Crystal; Space group; Case; Method; Remark; Result; observed
monoclinic Ti-Pt-Zn compound Ti2Pt3Zn; C2/m, no. 12; (1 0 0) surface plane, 8.2 Å thin film; WC; -; net magnetic moment 0.08 μB per atom; -
tetragonal Co-In-Al compound Co5InAl4; P4/mmm, no. 123; (1 1 0) surface plane, 6.0 Å thin film; r2SCAN meta-GGA; -; surface energy 2.19 J/m²; -
monoclinic Ca-La-Ni-Ga compound CaLa2Ni4Ga2; C2/m, no. 12; (1 1 0) surface plane, 7.6 Å thin film; DFT-LDA; doubtful: it includes the strain energy of another functional's geometry; surface energy 1.43 J/m²; -
orthorhombic W3RhB3 (tungsten rhodium boride); Cmcm, no. 63; point defect B_i^×, 42 atoms per supercell; r2SCAN meta-GGA; -; density of states within about 0.4 eV of the Fermi level 0.367 states/eV per atom; -
UN2; Fm-3m; (111) surface, 9.0 Å film; HSE06 hybrid DFT; -; ionization potential 6.01 eV; -
tetragonal AgAlSe2 (silver aluminum selenide); P-4m2, no. 115; point defect Ga_Al, 1-in-8 replacement; DD-r2SCANH; -; "calculated widest gap near the Fermi level 2.113 eV; calculated gap between filled and empty levels 2.113 eV"; undoped AgAlSe2 (I-42d): band gap = 2.55 eV
CuF3 (copper fluoride); -; point defect O_F in a sheet, 1-in-24 replacement; HISS; doubtful; electron affinity 8.11 eV; -
monoclinic NaO4I; C2/c, no. 15; point defect Li_Na, 1-in-4 replacement; r2SCAN meta-GGA; -; "lattice constant a 7.504 Å; lattice constant b 11.83 Å; lattice constant c 5.300 Å; mean distance from the doped site to its 8 nearest neighbours 2.541 Å; change in volume per atom -1.511 %"; -
rhombohedral Zr4SO3H4Br4; R3m, no. 160; -; SevenNet-l3i5+D3(BJ) (machine-learned potential); -; bulk modulus 36 GPa; -
tetragonal Zr-Co-Au compound Zr2Co2Au; P4/mbm, no. 127; point defect V_Zr^×, 30 atoms per supercell; r2SCAN meta-GGA; doubtful: the cells may be in different spin or electronic states, so their differences needn't come from the stated change; "density of states within about 0.4 eV of the Fermi level 0.682 states/eV per atom; net spin moment of the cell 8.757 μB"; -
hexagonal Ba-Mg-Au compound BaMgAu; P-62m, no. 189; -; r2SCAN meta-GGA; -; formation energy -0.56 eV per atom; -
orthorhombic Ca2PtP (calcium platinum phosphide); Amm2, no. 38; (0 1 0) surface plane, 4.3 Å thin film; DFT (PBEsol); -; surface energy 0.83 J/m²; -